rutile NbO2 (P42/mnm) by AM05 => volume per atom 11.9 Å³/atom [experiment: NbO2 (I41/a): volume 11.59 Å³/atom (diffraction)]
orthorhombic GeHfO4 (Cmmm), -2.4% uniaxial strain along [001] by PBE => strain energy 7.478 meV per atom, tension-positive uniaxial stress -8.804 GPa
hexagonal strontium chromium nitride Sr3CrN3 (P63/m), at 10 GPa by PW91 => average DOS within approximately ±0.4 eV of the Fermi level 0.316 states/eV per atom
hexagonal ClFSr (P63/mmc), on the lattice of SrFBr by HSE06 => computed smallest direct gap 6.859 eV
orthorhombic GeSi3Sn4 (Pmm2), -1.2% biaxial strain in the (010) plane by rSCAN => volume per atom 27.1 Å³/atom
trigonal InO4P (P3121) by PBE => computed band gap 3.25 eV [experiment: InO4P (Cmcm): band gap 3.8 eV]
orthorhombic Ge2O8SiZr (Immm) by r2SCAN => energy difference ΔE with respect to the Cmm2 ordered configuration 7.936 meV per atom
MgP2SnS6, sheet, -0.8% biaxial strain in its plane by PET-MAD-S 1.6 (machine-learned potential) => strain energy 1.002 meV per atom, mean in-plane 2D stress (positive = tensile) -0.564 N/m
α-PbO2-type O2Sn by PBEsol => Debye temperature from elastic constants 495.7 K [experiment: O2Sn (rutile, P42/mnm): Debye temperature 563 K]
cubic intermetallic CoPtAl (F-43m) by EAM (force field) => volume per atom 15.5 Å³/atom
rhombohedral sodium bismuth titanium oxide NaBiTi2O6 (R3), -0.8% uniaxial strain along [0001] by PBEsol (remark: without LO-TO splitting) => highest-frequency Γ mode without LO–TO splitting 802 cm⁻¹
4H-CSi, +1.6% uniaxial strain along [1-100] by GFN1-xTB (tight binding) => strain energy 3.128 meV per atom, tension-positive uniaxial stress 5.543 GPa
cubic intermetallic MgZn (Pm-3m), at 5 GPa by LDA => average DOS within approximately ±0.2 eV of the Fermi level 0.292 states/eV per atom, Fermi velocity averaged over the Fermi surface 12.76 10⁵ m/s
hexagonal niobium molybdenum nitride NbMoN2 (P-6m2) by MACE-MPA-0 (machine-learned potential) (remark: without LO-TO splitting) => highest-frequency Γ mode without LO–TO splitting 550 cm⁻¹
TaVSi4 (P2) by PBE => net magnetization 0.00 μ_B/atom
hexagonal intermetallic CuNi3In2 (P-6m2) by MACE-MPA-0 (machine-learned potential) => lowest q = 0 optical phonon frequency ν_opt (minus sign if imaginary) 47.76 cm⁻¹
tetragonal SrSnO3 (I4/mcm) by PBEsol => relative total energy (Pm-3m phase taken as zero) -40.12 meV per atom
MoSi2-type AlAu2 (I4/mmm) by PBEsol => average DOS within approximately ±0.2 eV of the Fermi level 0.240 states/eV per atom, Fermi velocity averaged over the Fermi surface 11.54 10⁵ m/s, free-carrier plasma energy averaged over all directions 7.443 eV, in-plane Drude plasma frequency 7.909 eV, unscreened plasma frequency along c 6.410 eV, orientation-averaged ρλ product 10.93 10⁻¹⁶ Ω m²
CsCl-type LiPb, -3.6% uniaxial strain along [110], other dimensions held by PBEsol => average nearest-neighbor distance 2.963 Å, d_min(Li–first shell) 2.963 Å, longest Li bond length in the first coordination shell 3.035 Å
rhombohedral intermetallic AgCuNiSn (R3m), at 10 GPa by PBEsol => volume per atom 13.9 Å³/atom
Re2O4Cl5 (P1) by r2SCAN+rVV10 => computed band gap 1.14 eV
orthorhombic intermetallic NbMo (Cmmm), +3% biaxial strain in the (100) plane by PBEsol (remark: without LO-TO splitting) => highest-frequency Γ mode without LO–TO splitting 226 cm⁻¹
LaAlSi (I41md), -1.2% biaxial strain in the (001) plane by LDA => out-of-plane strain ε⊥ for the (001) orientation 0.694 %
GaAl2P2Sb (P3m1) by MACE-MPA-0 (machine-learned potential) => volume per atom 23.4 Å³/atom
ScInAlGaN4 (Imma), +1.6% biaxial strain in the (010) plane, other dimensions held by PBEsol => average nearest-neighbor distance 2.153 Å, d_min(In–first shell) 2.294 Å, longest In bond length in the first coordination shell 2.305 Å
Ta3NbO10 (Pm) by LDA => volume per atom 13.5 Å³/atom
orthorhombic zirconium hafnium oxide ZrHf3O8 (C222) by PBE => volume per atom 14.3 Å³/atom
rhombohedral lithium copper tantalum oxide LiCuTa2O6 (R3) by PBE (remark: doubtful) => hole effective mass (harmonic mean over directions) 3.732 m_e
monoclinic zirconium titanium platinum silicide ZrTi2PtSi4 (Pm), -0.5% biaxial strain in the (001) plane by PBEsol => average DOS within approximately ±0.2 eV of the Fermi level 0.567 states/eV per atom, strain energy 0.319 meV per atom, average in-plane stress (σxx + σyy)/2 (tensile > 0) -0.822 GPa
orthorhombic barium hafnium titanium oxide Ba3HfTi2O9 (Amm2) by PBE => computed band gap 2.26 eV
HfMoN (P3m1) by PET-OMAD-S (machine-learned potential) (remark: without LO-TO splitting) => highest-frequency Γ mode without LO–TO splitting 572 cm⁻¹
Ag6ZnSn (Pmm2), -2.4% biaxial strain in the (100) plane by PBEsol => volume per atom 16.6 Å³/atom